- Ba2InSe5Y (Cmc21, #36): r2SCAN+rVV10 energy change ΔE on giving off solid Se 1.42 eV/atom, mass fraction released as Se in the first step 13.6 %
- CoLaO3 (Cm, #8): r2SCANh r2SCANh band gap 2.28 eV, difference between the direct and fundamental band gaps (r2SCANh) 0.11 eV; vs experiment: CoLaO3 (rhombohedral distorted perovskite, R-3c): band gap 0.6 eV
- wurtzite InP (P63mc): hybrid DFT (HSE06) theoretical min. direct gap 1.48 eV; vs experiment: InP (P63mc): band gap 1.42 eV (nanostructure, 300 K, photoluminescence)
- UFe2SiC (Cmcm): DFT-PBE volume per atom 13 Å^3/atom
- F13Mn4Tl3 (I4/mmm, #139): DFT (r2SCAN) E_form -2.6 eV/atom
- LiCo2F6 (P1): r2SCAN+U volume per atom 11 Å^3/atom
- I2Sr (P21/c, #14): hybrid DFT (HSE06) theoretical min. direct gap 4.87 eV
- Na4O5U (I4/m, #87): r2SCAN+rVV10 E_form -2.6 eV/atom; vs experiment: formation enthalpy -2457 kJ/mol (298.15 K, assessed value quoted from a thermodynamic review)
- Cl2·2H2O (P21/c, #14): r2SCAN+D4 volumetric mass density 1.79 g cm⁻³, energy relative to competing phases 29 meV atom⁻¹
- AgErS2 (I41md): DFT (r2SCAN) E_form -1.5 eV/atom
- Bi3Pd2Sn4 (R-3m, #166): DFT (r2SCAN) bulk elastic modulus 68 GPa
- B4Be (Fmm2, #42): DFT-PBE net magnetic moment μ 0.0 μ_B/atom
- BaGaIn (P63/mmc, #194): DFT (r2SCAN) net magnetic moment μ 0.0 μ_B/atom
- Br6K3Lu (R-3c, #167): r2SCAN+rVV10 volumetric mass density 3.76 g cm⁻³, energy relative to competing phases 6 meV atom⁻¹, cohesive energy 3.67 eV/atom
- TbMgPd (P-62m): DFT-PBE shear modulus 19 GPa, Young's modulus of elasticity 53 GPa
- TcAlSi (Fdd2): DFT (r2SCAN) volumetric mass density 6.36 g cm⁻³, energy relative to competing phases 46 meV atom⁻¹, cohesive energy 5.47 eV/atom